According to r²SCAN, a two-dimensional crystal of TaWSe4 (remark: doubtful: it includes the strain energy of another functional's geometry) has a ΔE_f of -0.73 eV atom⁻¹. According to GGA-PBE, AgGaSeS [I212121] has a ΔE_f of -0.48 eV atom⁻¹. At the PET-OMAD-S (machine-learned potential) level, TiTaAl4 [Amm2] shows a ΔE_f of -0.31 eV atom⁻¹. At the GGA-PBEsol level, Ge2C [Imma] shows a ΔE_f of 0.53 eV atom⁻¹. At the TPSS level, NbTa5IrPt [Pmm2] (remark: doubtful: it includes the strain energy of another functional's geometry) shows a ΔE_f of -0.42 eV atom⁻¹. At the GGA-PBEsol level, In3Li5O4 [Pm] shows a ΔE_f of -1.26 eV atom⁻¹. According to GGA-PBEsol, PtFe [C2/m] has a ΔE_f of -0.15 eV atom⁻¹. Measurements on PtFe (P4/mmm) find a formation enthalpy of -45.9 kJ/mol, or -0.238 eV per atom (give or take 0.02). At the DFT-LDA level, a two-dimensional crystal of ZnGeSe2 (remark: doubtful: it includes the strain energy of another functional's geometry) shows a ΔE_f of -0.24 eV atom⁻¹. At the SevenNet-l3i5 (machine-learned potential) level, lucabindiite (KAs4O6Cl) shows a ΔE_f of -1.35 eV atom⁻¹. According to PBE+U, BaFe2Al2O7 [C2/c] has a ΔE_f of -2.70 eV atom⁻¹. At the r²SCAN+rVV10 level, Ca2SnGeF8 [P4mm] shows a ΔE_f of -3.22 eV atom⁻¹. At the PBE+U level, Ba3CoCrO6 [R-3c] shows a ΔE_f of -2.49 eV atom⁻¹. At the GGA-PBEsol level, Fe3Co3Pt2 [Pmmm] shows a ΔE_f of -0.09 eV atom⁻¹. According to PBE+D3(BJ), TaWS3Se [P3m1] has a ΔE_f of -0.95 eV atom⁻¹. According to WC, Cu2ScGaO4 [P-31m] (remark: doubtful: it includes the strain energy of another functional's geometry) has a ΔE_f of -1.89 eV atom⁻¹. At the GGA-PBEsol level, ScTaC2 [R-3m] shows a ΔE_f of -0.75 eV atom⁻¹. At the GGA-PBE level, Sr3HfZrO7 [I4mm] shows a ΔE_f of -3.24 eV atom⁻¹. At the SevenNet-0 (machine-learned potential) level, GaH2F [P4/mmm] shows a ΔE_f of -0.65 eV atom⁻¹. According to r²SCAN, PbSrZr2O6 [P4/mmm] has a ΔE_f of -3.15 eV atom⁻¹. According to GGA-PBEsol, LaBiGa2O6 [I-42m] has a ΔE_f of -2.14 eV atom⁻¹. At the SCAN level, IrCoAl2 [P4/mmm] (remark: doubtful: it includes the strain energy of another functional's geometry) shows a ΔE_f of -0.96 eV atom⁻¹. At the GGA-PBE level, TaNb2C3 [P-6m2] shows a ΔE_f of -0.23 eV atom⁻¹. At the PET-MAD-S 1.6 (machine-learned potential) level, Pb2ZnTe3 [I-4m2] shows a ΔE_f of -0.32 eV atom⁻¹. According to GGA-PBE, ZrPtSi4 [Amm2] (remark: doubtful: it includes the strain energy of another functional's geometry) has a ΔE_f of -0.28 eV atom⁻¹.